Calculated properties

formula; symmetry; case; theory; remark; result; experimental value
BaPtP; #198; -; GGA-PBEsol; -; density of states within about 0.4 eV of the Fermi energy 0.404 states/eV per atom; -
ordered FeGa0.6Al0.4; #12; -; MACE-MPA-0 (machine-learned potential); -; "Voigt–Reuss–Hill shear modulus 47.22 GPa; isotropic Young's modulus in the Voigt–Reuss–Hill (VRH) scheme 125.7 GPa"; -
HfSnS4; Cmmm; -; LDA; -; computed E_gap 0.00 eV; -
wurtzite GaP; -; +1% biaxial strain in the (0001) plane; GGA-PBE; -; "lattice parameter a 3.919 Å; lattice parameter c 6.372 Å; ρ_calc 3.946 g/cm³; average nearest-neighbour interatomic distance 2.395 Å; shortest bond length from Ga to its first coordination sphere 2.395 Å; longest Ga bond length in the first coordination shell 2.397 Å"; "GaP (P63mc): a = 3.839, c = 6.34 Å (nanostructure, powder X-ray diffraction); unstrained GaP (zinc blende, F-43m): density = 4.138 g/cm³"
InScPI; P4mm; -; MACE-MPA-0 (machine-learned potential); doubtful: it includes the strain energy of another functional's geometry; E_f -0.59 eV atom⁻¹; -
VMoO5; Amm2; on the lattice of NbMoO5; GGA-PBEsol; -; "average nearest-neighbour interatomic distance 1.904 Å; avg. NN distance at the V site (5 neighbors) 1.942 Å"; -
Si3C2Ge; Imm2; -; optB88-vdW; -; computed E_gap 0.00 eV; -
cubic PbTiO3; -; -; PBEsol+U; -; structural energy difference relative to the R3m form 6.47 meV/atom; -
Sc4C2Ge; R3m; -; rev-vdW-DF2; -; volume per atom 18.5 Å³ per atom; -
Mn6AuGaC2; #123; -; PW91; -; net magnetic moment μ 1.48 Bohr magnetons per atom; -
CaTiMoO6; #149; -; LAK; -; computed E_gap 3.11 eV; -
Ti8C5; R-3m; -0.5% biaxial strain in the (11-20) plane; GGA-PBEsol; -; "lattice parameter a 6.056 Å; lattice parameter c 14.65 Å; ρ_calc 4.724 g/cm³; average nearest-neighbour interatomic distance 2.091 Å; shortest bond length from C to its first coordination sphere 2.081 Å; longest C bond length in the first coordination shell 2.144 Å"; unstrained Ti8C5 (trigonal ordered, R-3m): a = 6.115, c = 14.9 Å
Li2VNbO6; #146; -; PBEsol0; -; computed E_gap 4.71 eV; -
ZrW3S8; #25; -; PBE+D3(BJ); -; volume per atom 18.3 Å³ per atom; -
GaB2As3; #156; on the lattice of AlB2As3; GGA-PBEsol; -; "Voigt–Reuss–Hill shear modulus 70.48 GPa; isotropic Young's modulus in the Voigt–Reuss–Hill (VRH) scheme 171.3 GPa; elastic stiffness constant C11 192.8 GPa; elastic stiffness constant C12 44.23 GPa; elastic stiffness constant C13 47.45 GPa; elastic stiffness constant C33 243.6 GPa"; -
Ti4FeS8; #12; at 5 GPa; LDA; -; density of states within about 0.4 eV of the Fermi energy 0.486 states/eV per atom; -
Ta2NS; #38; +1.2% uniaxial strain along [010]; GGA-PBE; -; computed E_gap 0.00 eV; -
ordered Hf0.5Zr0.5O2; #115; -; GW (G0W0 from PBE); -; computed direct gap Eg,dir 5.912 eV; -
Sn2GeSe6; #162; at 4.5 GPa; LDA; without LO-TO splitting; maximum zone-center phonon frequency (no LO-TO splitting) 255 1/cm; -
Sr2PdAu3Ge4; #72; Ibam order with 25% unlike pairs; optB88-vdW; doubtful: it includes the strain energy of another functional's geometry; ΔE vs. C222 order -2.202 meV/atom; -
Si2CN4; Aea2; +2% biaxial strain in the (001) plane, other dimensions held; GGA-PBE; doubtful; harmonic mean of the directional hole effective masses 2.012 m_e; -
ordered SnPtS3.5Se0.5; #8; -1% uniaxial strain along [010]; GGA-PBE; -; "harmonic mean of the directional hole effective masses 0.719 m_e; energy difference ΔE with respect to the unstrained lattice 0.607 meV/atom; tension-positive uniaxial stress -0.797 GPa"; -
Na2CaZrO4; #12; -; MACE-MPA-0+D3(BJ) (machine-learned potential); -; volume per atom 12.9 Å³ per atom; -
Fe6AlSbN2; #225; -; GGA-PBE; -; "ρ_calc 7.421 g/cm³; average nearest-neighbour interatomic distance 2.087 Å; lattice parameter a 7.709 Å; avg. NN distance at the Sb site (8 neighbors) 2.725 Å"; -